DFT results

half-Heusler TiCoSb (F-43m), temperature: 300 by Boltzmann equation in the hybrid HSE06 -> HSE06-BTE ⟨κ_l⟩ at 300 K 26.87 W/mK, lowest principal lattice thermal conductivity (LTC) at 300 K from an HSE06 phonon BTE calculation 26.87 W/mK, κ_L anisotropy (max/min) at 300 K from the HSE06 phonon BTE 1.00, mean ratio of phonon linewidth to phonon frequency at 300 K from the Boltzmann equation with HSE06 force constants 0.40 %, κ_C/(κ_P + κ_C) at 300 K (phonon BTE, HSE06) 0.00 % [lab value: thermal conductivity 24 W/(m K) (polycrystal, 300 K, measured total)]
Nb3SBr6Cl (Cm) by HSE06 -> theoretical smallest direct band-gap energy E_g,dir 1.62 eV
scheelite-type CaZnF4 by QSGW with the vertex -> quasiparticle band gap from QSGW including vertex corrections 11.47 eV, minimum vertical gap E_g,dir at the vertex-corrected QSGW level 11.47 eV
Cu2MgSiSe4 (Pmn21) by AMSET without the carriers' screening of phonons (r2SCAN's bands fitted to HSE06's, with spin-orbit coupling) -> relative contribution of polar optical phonons to electron scattering in the pure crystal at 600 K 93 %, AMSET n-type PF_best/PF_worst at 600 K and the optimal doping for the best axis 1.3, maximum n-type power factor along the best axis at 600 K (AMSET) 6.5 μW/(cm K²), electrical conductivity σ calculated with AMSET for 10¹⁹ cm⁻³ electron doping at 600 K 176 S/cm, electron drift mobility μ computed using AMSET at a carrier density of 10¹⁹ cm⁻³ and 600 K 110 cm2/V·s